compound	symmetry	case	theory	remark	result	experiment
Ir	Fm-3m	in biaxial tension in (110), equal strains in the plane, free along its normal	r2SCAN	past the first instability in r2SCAN	relative volume change at 8% biaxial strain 12.7 %; relative volume change at 10% biaxial strain 16.1 %; relative volume change at 12% biaxial strain 19.5 %; relative volume change at 14% biaxial strain 22.7 %; relative volume change at 16% biaxial strain 25.8 %; relative volume change at 18% biaxial strain 28.7 %	-
pyrite-type NiAs2	-	-	r2SCAN	-	length of lattice vector a 5.750 Å	a = 5.77 Å
Ti(CH3C(CH2)CH3)F3 adsorbed on Al-terminated γ-TiAl(110)	-	-	r2SCAN+rVV10//rev-vdW-DF2	the same calculation in rev-vdW-DF2 missed its lab check; the slab's lower magnetic state isn't used	ΔEf [Ti(s), CH4(g), HF(g), H2(g) reference] -3.65 eV	-
cubic SrTiO3	Pm-3m	interstitial Al	DD-RSH-CAM	a further charge may be stable; a lower state may be missing; this method missed its lab check	highest thermodynamically stable charge state 3 e; q_min (lowest stable charge state) 0.00 e	-
the Si vacancy on Si-terminated C49 ZrSi2(021)	-	top atoms shifted to the lowest form found in the cut's own cell	PBEsol	not checked against measurements; uses lower magnetic states in which it wasn't relaxed	effective formation energy, measured from the perfectly stoichiometric bulk crystal at 300 °C 0.87 eV	-
single Ir atom inserted into an organosilicate glass network (SiCOH) with a 2:3 ratio of methyl groups to Si atoms	-	charge 0, mean over cells' lowest sites	DD-PBE0 on r2SCAN geometries	not checked against measurements; the glass is a bond-switching model	solution energy referenced to the isolated Ir atom -1.86 eV	-
Al	Fm-3m	free-standing 1.51 nm diameter [100] nanowire, 45 atoms per repeat, 300 K, current along the wire, by projection on atomic spheres	r2SCAN	-	ballistic conductance fraction at undercoordinated sites 57.0 %	-
amorphous SiO2 film surface with an areal OH density of 4.1/nm²	-	reaction O-[C4H12NSi]* + Hf(OtBu)4 → O-Hf(OtBu)3* + [C4H12NSi]OtBu (Hf(OtBu)4 = tetrakis(tert-butoxo)hafnium) at a full inhibitor layer of bis(dimethylamino)dimethylsilane (bound by SiMe2(NMe2)2 + H* → SiC4H12N* + C2H7N; 2.1 per nm²), 1.45 nm² cell, gas at 10 Pa	transition-state theory on r2SCAN+rVV10	not checked against measurements; crowded by its periodic images; one patch of a glass that a learned potential made; the slab has a lower form; with estimated vibrations	common logarithm of the net per-site reaction rate in s⁻¹ at 150 °C, competition from other reactions ignored -31.0; common logarithm of the net per-site reaction rate in s⁻¹ at 250 °C, competition from other reactions ignored -26.3; common logarithm of the net per-site reaction rate in s⁻¹ at 350 °C, competition from other reactions ignored -23.0	-
an O vacancy near the interface of SiO2 on 4H-SiC(11-20)	-	2.0 Å into the amorphous SiO2 from interface 1, at a site bonded to 2 Si	HSE06	one site in one model; this method missed its lab check	effective correlation energy U for defect charge q = +1 -0.10 eV	-
gaseous RuI(CO)4	-	name: tetracarbonyliodoruthenium	PBE0-D3(BJ)//ωB97X-D3(BJ)	not checked against measurements	vertical IP 7.73 eV; adiabatic ionization energy 7.53 eV; adiabatic electron affinity EA_ad 2.80 eV	-
aqueous Si(OH)3-CH2SiH3 + HF2⁻ reaction (Si-C bond broken, SiC or SiCO cluster model)	-	4 further explicit waters, etchant at 1 mol/L, associative path	ωB97M-V/C-PCM//B3LYP-D4	this method missed its lab check	maximum Gibbs energy rise from the reactants or any minimum to a later transition state at 25 °C 137.7 kJ mol⁻¹; base-10 logarithm of the per-bond Eyring rate in s⁻¹ at 25 °C and an etchant concentration of 1 mol L⁻¹ -11.3	-
Mg3Au	P63cm	r2SCAN structure	HSE06 + Boltzmann transport with a constant mean free path	not checked against measurements	orbital contribution to the transverse MR ratio (3-axis avg., B·λ = 100 T·nm) 9.4 %; orbital contribution to the transverse MR ratio (3-axis avg., B·λ = 1000 T·nm) 120 %; longitudinal orbital magnetoresistance Δρ/ρ at Bℓ = 100 T nm, averaged over three axes 5.2 %; longitudinal orbital magnetoresistance Δρ/ρ at Bℓ = 1000 T nm, averaged over three axes 43 %	-
clean cobalt (0001) surface	-	ordered monolayer of the alcohol C8H18O (R-OH → RO* + ½ H2, R = octyl)	rev-vdW-DF2	not checked against measurements; a small difference, which magnifies errors	differential reaction energy per molecule from 3.81 to 4.76 molecules/nm² (negative = favorable) -1.0 eV; differential reaction energy per molecule from 4.76 to 5.44 molecules/nm² (negative = favorable) -0.3 eV	-
beta-Si3N4	P63/m	B on Si's site next to a vacancy of N, charge +2, on the N site with 3 Si at 1.73 Å, atom: B with 3 N at 1.47 to 1.50 Å, part of the defect	r2SCAN ΔSCF	such values missed their lab check, which had only other elements	B 1s core-level binding energy shift relative to substitutional B on the Si site in charge state -1 1.33 eV; initial-state term of ΔEB(B 1s) (reference: B on the Si site, defect charge -1) 1.27 eV; final-state relaxation contribution to the B 1s BE shift (reference: B on the Si sublattice at charge -1) 0.06 eV	-
4H-SiC	P63mc	Cd substituting for Si, on the 2b site with 4 C neighbours at a mean 1.89 Å	r2SCAN with HSE06 band edges	the host's gap may be too narrow	(-1/0) CTL above the VBM 1.18 eV; (-1/0) CTL below the CBM 1.95 eV; (-2/-1) CTL above the VBM 1.63 eV; (-2/-1) CTL below the CBM 1.50 eV	-
Al termination of θ-CuAl2(110) at an adsorbate coverage of one N atom per simulation cell	-	cut with its top layer 1.35 Å above the next (Al) layer, termination variant 1, 163 Å² surface cell	r2SCAN	not checked against measurements	k∥-conserving fraction of electron reflection 0.70; interband reflection fraction for electrons 0.29	-
pristine Mo(110)	-	reaction MoCl5 → MoCl4* + Cl* at a full inhibitor layer of trimethoxy(propyl)silane (bound by Si(nPr)(OMe)3 → SiC5H13O2* + CH2O* + ½ H2; 2.0 per nm²), less one molecule per cell,, 1.54 nm² cell	rev-vdW-DF2//r2SCAN+rVV10	not checked against measurements; its electronic state is in doubt	ΔETS (vs. separated reactants) -6.37 eV; activation energy from the adsorbed state 0.38 eV; reaction energy from the separated reactants to the adsorbed products -6.60 eV	-
amorphous indium gallium zinc oxide with an atomic ratio of In:Ga:Zn = 1:3:2	-	Zn atom (bonded to 4 O; 3.55 Å from the defect) at an O vacancy holding one H (charge +1; as H on metal; the missing O was bonded to 2 In, 1 Ga and 1 Zn; nearest metals In at 2.1 Å, In at 2.2 Å, Ga at 2.2 Å, Zn at 2.6 Å and Zn at 3.6 Å)	r2SCAN	not checked against measurements; a learned potential made the glass; without the cell's charged background, about 0.2 eV higher per unit of positive charge; with the core hole its sign may differ	initial-state zinc 1s core-electron binding energy minus its mean value in the film without defects 0.03 eV; defect-induced initial-state shift in the Zn 1s binding energy of the same atom 0.08 eV	-
cubic In2O3	-	complex formed by C substituting for O and Ga substituting for In, charge +2, on the In site with 6 O at 2.13 to 2.23 Å, atom: O with 1 C at 1.28 Å and 2 In at 2.26 to 2.40 Å, 1.3 Å from the defect	HSE06 ΔSCF on r2SCAN geometries	such values missed their lab check; less sure, as charge may have moved towards the hole	O 1s core-level shift (CLS) referenced to the ideal bulk crystal 3.11 eV	-
rearranged OH-bearing amorphous InGaZnO4 surface at an adsorbed HF coverage of 0.9 nm⁻²	-	reaction HF(g) → HF(surface, split or whole), 1.16 nm² cell	HSE06//r2SCAN+rVV10	not checked against measurements; one patch of a glass that a learned potential made	coverage-averaged reaction energy, 0 → this coverage -1.23 eV	-
host Hf-O bond close to the interface of an amorphous HfO2 film on amorphous InGaZnO4	-	2.3 Å into the amorphous HfO2 from interface 1, total charge 0, reaction: Hf-O + H2 → Hf-H + H-O	r2SCAN+rVV10 + transition-state theory with a kT/h prefactor	one path at one site in one model; not checked against measurements	log10 of the ZPE-corrected forward rate constant in s⁻¹ at 125 °C 9.3; log10 of the ZPE-corrected forward rate constant in s⁻¹ at 400 °C 11.0; log10 kr (s⁻¹, ZPE-corrected, T = 125 °C) 10.2; log10 kr (s⁻¹, ZPE-corrected, T = 400 °C) 11.5	-
C2H5* + O* → C2H4* + OH* on Rh(211)	-	-	optB88-vdW//rev-vdW-DF2	not checked against measurements	ΔE_rxn (species adsorbed separately) -0.51 eV	-
CpH adsorbed on bare NiAl(110)	-	coverage 1.08 per nm², intact	r2SCAN+rVV10	this method missed its lab check	adsorption energy E_ads (negative = exothermic) -0.89 eV	-
amorphous indium gallium zinc oxide with an atomic ratio of In:Ga:Zn = 2:2:1	-	O atom (bonded to 2 In and 1 Ga; 3.59 Å from the defect) at interstitial H (charge +1; as a hydroxyl; nearest metals Ga at 2.4 Å, Zn at 2.6 Å, In at 2.7 Å, Ga at 2.8 Å and In at 2.9 Å)	r2SCAN	such values missed their lab check; a learned potential made the glass	oxygen-17 quadrupolar coupling C_Q 4.97 MHz; η (EFG) 0.74	-
Lu/Nb co-doped tetragonal HfO2 (P42/nmc) with 3.12% Lu and 3.12% Nb on the cation sites	-	stress-free, one quasi-random Hf30LuNbO64 cell	r2SCAN+rVV10	this method missed its lab check	tr(ε^S)/3 (static, relative) 73.5; smallest eigenvalue of the static εr tensor at zero strain change 17.5; intermediate principal static dielectric constant (strain-clamped) 97.3; largest principal static dielectric constant at fixed strain 105.7	-
amorphous indium gallium zinc oxide with an atomic ratio of In:Ga:Zn = 3:1:2	-	O atom (bonded to 1 In, 1 Ga and 1 Zn; 3.92 Å from the defect) at an O vacancy holding one H (charge -1; as H on metal; the missing O was bonded to 3 In; nearest metals In at 1.5 Å, In at 2.2 Å, Ga at 2.5 Å, In at 2.7 Å and In at 3.5 Å)	HSE06 on r2SCAN geometries	such values missed their lab check; a learned potential made the glass; it may ionize in a larger cell; metals trap two of the electrons, and in HSE06 such forms are almost never as stable as charge +1; includes a lasting rearrangement of the glass	oxygen-17 quadrupolar coupling C_Q 5.42 MHz	-
gaseous Ni(CO)(CNMe)⁻	-	doublet, anion of: carbonyl(methyl isocyanide)nickel	ωB97X-D3(BJ)	-	zero-point vibrational energy 1.457 eV	-
amorphous Al2O3 film surface carrying 7.2 fluorine atoms per nm²	-	ligand transfer F* + BCl3 → Cl* + BFCl2, which hands Cl to a top Al atom (originally bonded to 2 O and 2 F), 1.11 nm² cell	transition-state theory on ωB97M-V//r2SCAN+rVV10	r2SCAN+rVV10 missed its lab check on barriers; a barrierless path may exist; a lower path may exist; one patch of a glass that a learned potential made; the surface is metastable, as it has a lower form	common logarithm of the reaction frequency per free site in s⁻¹ at 150 °C, gas supplied at 1 Torr 4.6; common logarithm of the reaction frequency per free site in s⁻¹ at 250 °C, gas supplied at 1 Torr 4.0; common logarithm of the reaction frequency per free site in s⁻¹ at 350 °C, gas supplied at 1 Torr 3.6; log10 of the first-order rate constant in s⁻¹ for reaction of the adsorbed reactant at 150 °C 9.9; log10 of the first-order rate constant in s⁻¹ for reaction of the adsorbed reactant at 250 °C 10.3; log10 of the first-order rate constant in s⁻¹ for reaction of the adsorbed reactant at 350 °C 10.6	-
the gas-phase dissociative electron attachment e⁻ + SnOI2 → SnOI + I⁻	-	-	PBE0-D3(BJ)//ωB97X-D3(BJ)	not checked against measurements	thermochemical threshold Eth(0 K) -1.17 eV	-
pristine Ru(0001) compared to a-TiO2 with a surface OH density of 4.1 per nm²	-	initial uptake of tricarbonyl(trimethylenemethane)ruthenium after the inhibitor butanal (100 Pa; a layer with a one-molecule gap in each cell wherever it stays), precursor at 10 Pa	transition-state theory on optB88-vdW//r2SCAN+rVV10 (no better than guessing on published processes)	r2SCAN+rVV10 missed its lab check on sticking probabilities; first steps on ideal surfaces, not a film's selectivity; one patch of a glass that a learned potential made; this approach missed its lab check on selectivity; uptake on Ru(0001) is rough; uptake on TiO2 is rough	log10 of the uptake rate ratio of Ru(0001) to TiO2 at 150 °C 2.8; log10 of the uptake rate ratio of Ru(0001) to TiO2 at 250 °C 2.6	-
gas-phase dissociative electron attachment e⁻ + Co(NMe2) → Co + NMe2⁻	-	-	B2GP-PLYP-D3(BJ)//ωB97X-D3(BJ)	not checked against measurements; a ground state's spin is unsure	thermochemical threshold Eth(0 K) 1.37 eV	-
amorphous Ta2O5 film surface with an areal OH density of 4.7/nm²	-	reaction O-[C3H9Si]* + Ru(EtCp)2 → O-Ru(EtCp)* + [C3H9Si]EtCp (Ru(EtCp)2 = bis(ethylcyclopentadienyl)ruthenium) at a full inhibitor layer of (dimethylamino)trimethylsilane (bound by SiMe3(NMe2) + H* → SiC3H9* + C2H7N; 3.9 per nm²), less one molecule per cell,, 1.27 nm² cell	ωB97M-V//r2SCAN+rVV10	not checked against measurements; a higher saddle may lie on the way; crowded by its periodic images; from a constrained structure, not a true saddle; one patch of a glass that a learned potential made; the slab has a lower form	activation energy from the adsorbed state 3.10 eV	-